First-principles data

DFT (PBEsol) predicts that Fe₂Si₃ [No. 116] has a calculated band gap of 0.20 eV. optB88-vdW gives HfSSe [No. 156] a calculated band gap of 0.79 eV. r²SCANh predicts that stannic sulfide [No. 205] has a calculated band gap of 0.20 eV. In the lab, SnS2 (P-3m1) shows a band gap of 2.28 eV (single crystal, 300 K, indirect, XPS and IPES). BLYP predicts that InPb₂BiO₆ [No. 225] has a calculated band gap of 0.00 eV. HSE06 hybrid DFT gives chalcopyrite CuInSe2 [I-42d] a calculated band gap of 0.62 eV. Experiment gives it a band gap of 0.98 eV (chalcopyrite). DFT (PBEsol) predicts that TiMo₆ [No. 69] ((010)-plane biaxial strain: -1.6%) has a calculated band gap of 0.00 eV. HSE06 hybrid DFT gives MnS [Cmc21] (+1.5% uniaxial strain along [100]) a calculated band gap of 3.48 eV. LDA (VWN) predicts that ScZnTlC₂ [No. 115] has a calculated band gap of 0.00 eV. DFT-LDA predicts that TiPt₄Al [No. 216] has a calculated band gap of 0.00 eV. PBE0@PBE predicts that MgZn2O3 [C2/m] (+1.6% uniaxial strain along [100]) has a calculated band gap of 4.25 eV. In the lab, MgZn2O3 (alloy, P63mc) shows a band gap of 3.99 eV (film, optical transmission). r2SCAN meta-GGA predicts that NiPdGeSi [No. 6] (in the PtPdGeSi lattice) has a calculated band gap of 0.00 eV. DFT (PBE) gives HfZr5N6 [P-6m2] (+2.25% shear strain between [0001] and [1-100]) a calculated band gap of 0.00 eV.